DFT results

| Crystal | Symmetry | System | expt. | Theory | Volume [Å³/atom] |
|---|---|---|---|---|---|
| orthorhombic AuPdSn8 | C222 | external pressure of 2 GPa | - | PET-MAD-S 1.6 (machine-learned potential) | 24 |
| monoclinic ReS2Te2W | Pm | - | - | PBE+D3(BJ) | 21 |
| rhombohedral C2HfSi | R3m | - | - | GGA-PBEsol | 13 |
| Ti2NbTa2C5 | R3m | - | - | LDA | 10 |
| trigonal GeSSe | P3m1 | -0.8% equibiaxial strain in (0001) | - | PBE+D3 | 22 |
| HfGeO4 | P-4m2 | - | HfGeO4 (I41/a): volume 10.34 Å³/atom (diffraction) | GGA-PBE | 11 |
| orthorhombic GeSiSn | Imma | - | - | GFN1-xTB (tight binding) | 26 |
| orthorhombic CuLiS2 | Pnnm | -3% equibiaxial strain in (010) | - | PET-OMAD-S+D3(BJ) (machine-learned potential) | 14 |
| InGa2AlSb4 | Pmm2 | -0.75% biaxial strain in the (100) plane | - | SevenNet-0 (machine-learned potential) | 31 |
| KAgCl2 | P4/mmm | - | - | PET-OMat-S (machine-learned potential) | 27 |
| NiCuAl3 | P3m1 | at 2.5 GPa | - | GGA-PBEsol | 14 |
| MgCdS2 | R3m | - | - | GGA-PBEsol | 24 |